DFT results

Crystal & Space group & Case & experimental value & Method & Remark & V/N [Å3/atom] \\
\hline
VAs & I4₁md, No. 109 & - & - & r²SCAN0 & - & 14.3 \\
Cs2CrClBr5 & I4mm & -1.2% biaxial strain in the (001) plane & - & DFT (r2SCAN) & - & 32.9 \\
Ta₂S₅ & Cmmm, No. 65 & - & - & SevenNet-l3i5 (machine-learned potential) & - & 25.1 \\
GaVO₄ & Cmcm, No. 63 & uniaxially strained by -1.5% along [100] & - & DFT-PBEsol & - & 11.5 \\
W₄IrPt₃ & Fmm2, No. 42 & uniaxially strained by -0.8% along [010] & - & DFT-PBEsol & - & 14.9 \\
AuCu₃Sn₄ & P3̄m1, No. 164 & uniaxially strained by -1% along [112̄0] & - & PET-MAD-S 1.6 (machine-learned potential) & - & 19.7 \\
Sr₂Ca₂Bi₂Se & I4/mmm, No. 139 & external pressure of 4 GPa & - & PET-OMAD-S (machine-learned potential) & - & 31.6 \\
C₆H₃Cl₃ & C2/c, No. 15 & -0.8% equibiaxial strain in (001) & - & HSE06+D3 & - & 15.1 \\
Nb₆W₅Ni & Immm, No. 71 & - & - & DFT-PBEsol & - & 16.2 \\
HfGeO4 & Cmmm & - & HfGeO4 (I41/a): volume = 10.34 Å³/atom (diffraction) & SevenNet-0+D3(BJ) (machine-learned potential) & - & 11.0 \\
Sn₄Ge₄SeSTe₆ & Pm, No. 6 & -1% equibiaxial strain in (001) & - & hybrid DFT (HSE06) & - & 28.3 \\
ZrPdSi & Pnma, No. 62 & external pressure of 4 GPa & - & DFT (r2SCAN) & - & 16.1 \\
W₃Pd₂ & I4/mmm, No. 139 & +2% equibiaxial strain in (110) & - & PET-OMAD-S (machine-learned potential) & - & 15.1 \\
α-PbO₂ & - & - & volume = 13.49 Å³/atom (diffraction) & SCAN+rVV10 & - & 13.6 \\
C₆N₄ & Pm3̄m, No. 221 & - & - & rev-vdW-DF2 & - & 6.6 \\
HfPdNi₂Si₄ & Pm, No. 6 & - & - & SevenNet-l3i5 (machine-learned potential) & - & 14.0 \\
Ag₇Ni₃ & C2/m, No. 12 & - & - & DFT-PBEsol & - & 14.7 \\
thortveitite-type Zn₂V₂O₇ & - & -3% equibiaxial strain in (001) & unstrained Zn2V2O7 (C2/m): volume = 12.71 Å³/atom (diffraction) & DFT (r2SCAN) & - & 11.8 \\
Pt₃AgCu₄ & Pmm2, No. 25 & uniaxially strained by -3% along [010] & - & EAM (force field) & - & 13.2 \\
Co₃Pd & P6̄m2, No. 187 & non-spin-polarized & - & DFT-PBEsol & - & 11.3 \\
Bi₂CN₂O₂ & P6₃/mmc, No. 194 & - & - & DFT (r2SCAN) & - & 15.7 \\
RhGa₂Al₆ & P6̄2m, No. 189 & - & - & HSE12s & - & 16.3 \\
CuGaO₂ & C2, No. 5 & I4̄-type ordering & CuGaO2 (R-3m): volume = 11.32 Å³/atom (diffraction) & SevenNet-0 (machine-learned potential) & doubtful & 12.1 \\
Nb₆MoRh & Pmmm, No. 47 & - & - & DFT-PBEsol & - & 16.7 \\